crystal; space group; functional; atomic volume [Å3/atom]; experiment
monoclinic ordered Ba0.2Ca0.8O; C2/m; vdW-DF-cx; 15; -
monoclinic Cu2Au3Sn; C2/m; PET-OMAD-S (machine-learned potential); 16; -
monoclinic Sr4SeSBr4; C2/m; LDA; 31; -
tetragonal Hf2TiRh3; P4/mmm; LDA; 16; -
orthorhombic Cd2OS; Pnma; PBEsol; 19; -
body-centered cubic Na; -; vdW-DF3-opt1; 35; volume = 37.71 Å³/atom (5 K, diffraction)
orthorhombic BaAs2InS4; I222; HISS; 24; -
monoclinic Ra2LaBiO6; C2/m; PET-MAD-S 1.6 (machine-learned potential); 18; -